Calculations on TiNbMoC2 in R3m with DFT-PBEsol yield an atomic volume of 11.9 Å3/atom.
Calculations on Sc2GaN3 in Immm with DFT-r2SCAN yield an atomic volume of 10.9 Å3/atom.
Calculations on TiSiC2 in R3m (-1% uniaxial strain along [1-100]) with DFT-PBEsol yield an atomic volume of 11.5 Å3/atom.
With EAM (force field), we obtain for TaMo₂ in I4/mmm, no. 139 an atomic volume of 16.3 Å3/atom.
With PET-OMAD-S (machine-learned potential), we obtain for Ba₃CaS₄ in Pm3̄m, no. 221 an atomic volume of 29.9 Å3/atom.
Calculations on TiTaC₂ in P4/mmm, no. 123 with DFT-PBEsol yield an atomic volume of 10.5 Å3/atom.
With DFT-PBEsol, we obtain for fcc Ir an atomic volume of 14.1 Å3/atom. Experiment gives Ir (Fm-3m) a volume of 14.15 Å³/atom (diffraction).
With PET-OMat-S (machine-learned potential), we obtain for SrZn₂As₂ in P3̄m1, no. 164 an atomic volume of 23.0 Å3/atom.
With DFT-PBEsol, we obtain for LaNi₂B₂C in I4/mmm, no. 139 an atomic volume of 11.4 Å3/atom.
With PET-OMAD-S+D3(BJ) (machine-learned potential), we obtain for BAl2As3 in I-4m2 an atomic volume of 19.1 Å3/atom.
Calculations on β-Li₃N (+1.5% uniaxial strain along [1-100]) with DFT-PBEsol yield an atomic volume of 8.5 Å3/atom. When unstrained Li3N (P6/mmm) is measured, the volume is 11.36 Å³/atom (diffraction).
With DFT-PBEsol, we obtain for PdTe2 in P-3m1 (+0.8% biaxial strain in the (0001) plane) an atomic volume of 24.0 Å3/atom. When unstrained PdTe2 (P-3m1) is measured, the volume is 23.90 Å³/atom (113 K, diffraction).
Calculations on NaZnAs in P4/nmm, no. 129 with LAK yield an atomic volume of 20.6 Å3/atom.
Calculations on hexagonal close-packed Ti (+3% biaxial strain in the (0001) plane) with DFT-r2SCAN yield an atomic volume of 17.9 Å3/atom. As measured, unstrained Ti (P63/mmc) has a volume of 17.64 Å³/atom (diffraction).
Calculations on GaAlSb2 in P-4m2 with PET-OMat-S (machine-learned potential) yield an atomic volume of 30.1 Å3/atom.
Calculations on TiS₂ in I4₁/amd, no. 141 with revTPSS yield an atomic volume of 19.4 Å3/atom. In the lab, TiS2 (C2/m) shows a volume of 39.12 Å³/atom (diffraction).